1. TiNb5Mo6 in Immm: PET-MAD-S 1.6 (machine-learned potential) compression modulus 149 GPa
2. Ce2CuPtIn in Pmc21: PET-OMat-S (machine-learned potential) compression modulus 75 GPa
3. Mg2PtSn in P4/mmm: vdW-DF2 compression modulus 47 GPa
4. Gd2S3-type Y2O3 in Pnma: MACE-MPA-0 (machine-learned potential) compression modulus 133 GPa; vs experimental value: Y2O3 (Ia-3): bulk modulus = 149.5 GPa (single crystal, Brillouin scattering)
5. W2Mo5 in I4/mmm: EAM (force field) compression modulus 286 GPa
6. CdHgZn6Te7Se in Cm: MACE-MPA-0 (machine-learned potential) compression modulus 44 GPa
7. Pd4CuAgSn8 in C2/m: PET-OMAD-S (machine-learned potential) compression modulus 88 GPa
8. KAg3ZrSe4 in P-43m: DFT (r2SCAN) compression modulus 31 GPa
9. Nb2RhCo in P4/mmm: DFT (PBEsol) compression modulus 235 GPa
10. TiPdZn2 in F-43m: PET-MAD-S 1.6 (machine-learned potential) compression modulus 133 GPa
11. SrCa3Ir2Au2In8 in Cm: PET-OMat-S (machine-learned potential) compression modulus 58 GPa
12. TiVNi2Si4 in I4/mmm: MACE-MPA-0 (machine-learned potential) compression modulus 177 GPa
13. AgIn2AsTe2 in I-4m2: DFT (r2SCAN) compression modulus 41 GPa
14. NaLiTa2S4 in P-3m1: DFT (PBEsol) compression modulus 89 GPa
15. Al2NP in Cm: DFT (PBEsol) compression modulus 126 GPa
16. Rb5CuBiSb in R3m: DFT (r2SCAN) compression modulus 15 GPa